Simulation summary

r2SCAN+D3(BJ) predicts that orthorhombic ReVMo2S8 (#44) has a harmonic average of the effective mass of holes over crystal directions of 0.833 m₀. PBEsol predicts that monoclinic CuKRbP (#11) (remark: doubtful) has a harmonic average of the effective mass of holes over crystal directions of 2.033 m₀. rVV10 predicts that triclinic C8H8ClNO6 (#2) (at p = 4 GPa) (remark: doubtful) has a harmonic average of the effective mass of holes over crystal directions of 3.117 m₀. SCAN predicts that orthorhombic Al2STe2 (#44) has a harmonic average of the effective mass of holes over crystal directions of 0.585 m₀. LDA predicts that CaSn2Te3 (P-3m1) has a harmonic average of the effective mass of holes over crystal directions of 0.101 m₀. rVV10 predicts that C14H8Se2 (P21/c) (+2% biaxial strain in the (100) plane, other dimensions held) (remark: doubtful) has a harmonic average of the effective mass of holes over crystal directions of 2.185 m₀. LDA gives rhombohedral H6SeSBr2 (#160) ((0001) in-plane biaxial strain of -0.5%) a harmonic average of the effective mass of holes over crystal directions of 0.772 m₀. M11-L gives monoclinic CaSbO3 (#12) a harmonic average of the effective mass of holes over crystal directions of 1.196 m₀. WC predicts that KTlO (C2/m) (-1.2% uniaxial strain along [010]) has a harmonic average of the effective mass of holes over crystal directions of 1.497 m₀, an energy difference ΔE with respect to the unstrained lattice of 0.522 meV atom⁻¹ and a uniaxial normal stress (compression negative) of -0.616 GPa. r2SCAN+D3(BJ) predicts that Zn3InAlSe6 (R3) (+1.5% biaxial strain in the (0001) plane) has a harmonic average of the effective mass of holes over crystal directions of 0.518 m₀. TM gives monoclinic CaSrRb2AsP (#6) (+1.5% uniaxial strain parallel to [100]) a harmonic average of the effective mass of holes over crystal directions of 1.125 m₀. AK13 predicts that monoclinic InAg3P2O8 (#12) has a harmonic average of the effective mass of holes over crystal directions of 2.971 m₀. PBEsol predicts that orthorhombic AgRb3H4 (#44) (remark: doubtful) has a harmonic average of the effective mass of holes over crystal directions of 1.058 m₀. AM05 predicts that orthorhombic Zn4SSe3 (#38) ([010] axis strained by -1.5%, remaining dimensions unchanged) has a harmonic average of the effective mass of holes over crystal directions of 0.306 m₀. PBEsol predicts that NaAlSiSe4 (I-4) (remark: doubtful) has a harmonic average of the effective mass of holes over crystal directions of 1.307 m₀. PBEsol gives monoclinic Mn2CaCs2Te4 (#12) ((010) in-plane biaxial strain of +0.8%) (remark: doubtful) a harmonic average of the effective mass of holes over crystal directions of 0.535 m₀. rev-vdW-DF2 gives trigonal Al4Ga4Te3SeS4 (#156) ([11-20] axis strained by -4.5%, remaining dimensions unchanged) (remark: doubtful) a harmonic average of the effective mass of holes over crystal directions of 0.260 m₀. HLE17 predicts that orthorhombic ZnP2 (#33) (remark: doubtful) has a harmonic average of the effective mass of holes over crystal directions of 0.710 m₀. Experiment gives ZnP2 (P21/c) a hole mass of 4.27 m_e (along a, exciton reflectivity and transmission spectra). SCAN+rVV10 predicts that monoclinic C2N4O4S3 (#15) (at p = 3 GPa) has a harmonic average of the effective mass of holes over crystal directions of 2.105 m₀. r2SCAN gives orthorhombic Ag2Sr2SeTeF2 (#35) a harmonic average of the effective mass of holes over crystal directions of 0.589 m₀ and a total-energy difference E − E(ordered P4mm) of 2.000 meV atom⁻¹. r2SCAN predicts that orthorhombic SO2 (#41) has a harmonic average of the effective mass of holes over crystal directions of 2.146 m₀. r2SCAN gives tetragonal ScCuMg2Se4 (#82) (at p = 6 GPa) (remark: doubtful) a harmonic average of the effective mass of holes over crystal directions of 1.718 m₀. PBEsol gives rhombohedral WIn6O12 (#148) a harmonic average of the effective mass of holes over crystal directions of 6.914 m₀. SOGGA11 predicts that alpha-GaCuO2 (remark: doubtful) has a harmonic average of the effective mass of holes over crystal directions of 0.995 m₀. EV93 predicts that triclinic C6H5FN2 (#2) (at p = 4 GPa) (remark: doubtful) has a harmonic average of the effective mass of holes over crystal directions of 4.855 m₀. PBEsol predicts that tetragonal In2MgSiN4 (#121) has a harmonic average of the effective mass of holes over crystal directions of 1.016 m₀, a G_Hill of 72.77 GPa, a Young's modulus E in the Hill approximation of 188.7 GPa, an elastic tensor component C11 of 228.3 GPa and an elastic tensor component C12 of 112.1 GPa. HSE06 gives tetragonal C4H12Cl2CoN20 (#104) (at p = 8 GPa) a harmonic average of the effective mass of holes over crystal directions of 1.028 m₀ and a maximum site-projected spin moment of 0.888 μ_B. LDA gives monoclinic C6H4Br2O2Se (#7) (at p = 0.5 GPa) (remark: doubtful) a harmonic average of the effective mass of holes over crystal directions of 4.726 m₀. rev-vdW-DF2 predicts that orthorhombic C3S2 (#64) has a harmonic average of the effective mass of holes over crystal directions of 0.811 m₀. PBEsol predicts that rhombohedral InScMgSiO6 (#146) (remark: doubtful) has a harmonic average of the effective mass of holes over crystal directions of 2.824 m₀. r2SCAN+D3(BJ) predicts that C5FeO5 (C2/c) (at 1.5 GPa) (remark: doubtful) has a harmonic average of the effective mass of holes over crystal directions of 5.569 m₀. rev-vdW-DF2 predicts that MgSn5O6 (P4mm) (-2% biaxial strain in the (001) plane) has a harmonic average of the effective mass of holes over crystal directions of 1.080 m₀, an energy difference ΔE with respect to the unstrained lattice of 8.129 meV atom⁻¹ and an avg. in-plane stress (+ = tension) of -3.572 GPa.